Calculated properties

Calculations on Y2GeI2 in C2/m with PET-OMAD-S+D3(BJ) (machine-learned potential) yield a volume per atom of 29.3 Å^3/atom.
With PBE, we obtain for the (11-20) surface of Al3PAs2 in P3m1 (8.0 Å film) an electron affinity of 4.25 eV.
With RPBE, we obtain for the (100) face of zinc tin trioxide in C2/m (6.3 Å thick layer) (remark: doubtful: it includes the strain energy of another functional's geometry) a γ_surf of 0.41 J/m2.
Calculations on LaAu intermetallic in Cmcm with vdW-DF yield a volume per atom of 29.2 Å^3/atom.
Calculations on Si substituting for Ga in InGaSc2N4 in P3m1 (1 in 4) with PBEsol yield a unit-cell parameter a of 3.429 Å, a unit-cell parameter c of 10.74 Å, an average distance from the impurity site to the 4 nearest atoms of 1.825 Å and a relative change in volume per atom of -0.273 %.
With PBE, we obtain for Ta4RuNi in I422 an electronic density of states near the Fermi level (within about 0.2 eV) of 0.794 states/eV per atom.
Calculations on an arsenic atom occupying a sulfur lattice site (site 1 of 4) in Zr3PtS4Te4 in Pm (on 1 of 8 sublattice sites) with MACE-MPA-0 (machine-learned potential) (remark: doubtful: it includes the strain energy of another functional's geometry) yield a ΔE_sub of 1.41 eV.
With PBE, we obtain for Zr2Ni intermetallic in I4/mcm an electronic density of states near the Fermi level (within about 0.4 eV) of 1.038 states/eV per atom.
With r2SCAN, we obtain for the (001) surface of rock-salt AgCl in Fm-3m (21.8 Å film) an electron affinity of 4.17 eV. When AgCl (Fm-3m) is measured, the electron affinity is 3 eV.
Calculations on the (010) surface of TaNbAsP in Imm2 (5.1 Å film) with PBE yield an E_vac − E_F of 4.43 eV.
With PBE, we obtain for a neutral lead vacancy in SnPbSi2Ge4 in I-4 (32-atom supercell, elemental reference states) a formation energy E_f of 2.02 eV.
Calculations on a neutral titanium vacancy (site 1 of 2) in titanium vanadium oxide Ti3VO8 in Cmmm (24-atom supercell, elemental reference states) with PBEsol yield a formation energy E_f of 10.61 eV.
With vdW-DF-C09, we obtain for a thin film exposing the (100) face of PdNi intermetallic (thickness ≈ 13 Å, indexed as {111} in the underlying cubic cell, Pt substituted for the outermost Pd) an E_vac − E_F of 5.37 eV.
With PBEsol, we obtain for a thin film exposing the (100) face of TaW intermetallic (ca. 10 Å thick, outermost tantalum exchanged for titanium) a mean NN distance of 2.690 Å, a thickness d from the bottommost to the topmost atom of 7.867 Å and a minimum distance d_min from a substitution site to any atom in the rest of the slab of 2.709 Å.
With optB88-vdW, we obtain for TlBiSeTe in R3m (remark: doubtful: the gap is so narrow that the bands may be inverted) an electron effective mass m* of 0.10 mₑ.
With PBE, we obtain for caesium triiodide in Pnma a unit-cell parameter a of 11.27 Å, a b lattice parameter of 7.242 Å and a unit-cell parameter c of 10.49 Å. Experimentally, CsI3 (Pnma) has a = 11.09, b = 6.86, c = 9.98 Å (diffraction, on the paper's own axes).
With r2SCAN, we obtain for RuO2 in P42/mnm an electronic density of states near the Fermi level (within about 0.2 eV) of 0.512 states/eV per atom.
Calculations on the (100) face of ordered Sc0.8Al0.2N in C2/m (13.6 Å thick layer) with PBE yield a mean NN distance of 2.096 Å, a geometric slab thickness excluding atomic radii of 12.28 Å and a minimum atomic pair distance r_min of 1.886 Å.
Calculations on the titanium platinum nickel germanide Ti2PtNiGe2 in R3m with BLYP yield an electron effective mass m* of 2.65 mₑ.
Calculations on a (10-10) film of Sc2VN3 (about 8 Å thick ({211} on the underlying cubic axes), with In for the outermost Sc) with HSE06+D3(BJ)-ATM yield a largest on-site spin moment of 1.281 μB.
With PBE, we obtain for In2BN3 in Cmc21 (remark: doubtful: it includes the strain energy of another functional's geometry) an enthalpy of formation of -0.08 eV per atom.
With r2SCAN, we obtain for a neutral titanium vacancy in hafnium zirconium titanium nitride Hf2ZrTiN4 in C2/m (supercell size: 32 atoms) an electronic density of states near the Fermi level (within about 0.4 eV) of 0.298 states/eV per atom.
Calculations on a neutral tin antisite on the tellurium site in rock salt stannous telluride (tellurium-rich, 32 atoms/cell) with PBE (remark: doubtful: it includes the strain energy of another functional's geometry) yield a formation energy E_f of 1.62 eV.
Calculations on the (010) surface of Ga2GeSiO7 in Cm (4.1 Å film) with PBEsol yield a calculated energy gap of 1.79 eV.
With PET-OMat-S (machine-learned potential), we obtain for the (11-20) face of Al3P2As in P3m1 (7.8 Å thick layer) a γ_surf of 0.80 J/m2.
With r2SCAN, we obtain for the (010) face of ordered PdSi0.5Ge0.5 in Pmc21 (6.2 Å thick layer) an E_vac − E_F of 4.27 eV.
Calculations on an aluminum atom occupying a germanium lattice site (site 1 of 3) in ordered Ge1.5Sn1.5N4 in Pm (on 1 of 6 sublattice sites) with HSE06 yield a calculated largest energy gap near the Fermi level of 1.155 eV, a calculated E_LUMO − E_HOMO of 0.151 eV and a largest on-site spin moment of 0.441 μB.
With optB88-vdW, we obtain for a neutral nitrogen antisite on the gallium site in indium gallium aluminum nitride InGaAl2N4 in Cm (32-atom supercell, elemental reference states) (remark: doubtful: it includes the strain energy of another functional's geometry) a formation energy E_f of 6.14 eV.
With HSE06@PBE, we obtain for the (110) surface of HfZrO4 in I41/a (7.2 Å film) a calculated minimum direct energy gap of 5.577 eV.
With r2SCAN, we obtain for NiPdGe2 in Pmn21 a volume per atom of 14.8 Å^3/atom.
Calculations on the (001) face of yttrium scandium nitride YSc4N5 in I4/m (6.8 Å thick layer) with LDA (remark: doubtful: it includes the strain energy of another functional's geometry) yield a γ_surf of 1.45 J/m2.
With r2SCAN+rVV10, we obtain for the neutral lithium interstitial in ordered NbAs0.5P0.5 in Cc (32-atom supercell, elemental reference states) (remark: doubtful: it includes the strain energy of another functional's geometry) a formation energy E_f of 0.84 eV.